N5NaTa3 (space group Cmcm) by DFT-r2SCAN => volume 11.8 Å³/atom; vs expt.: volume 11.69 Å³/atom (diffraction)
As2InKMg (space group I-4m2) by HSEsol => net magnetic moment 0.00 μB/atom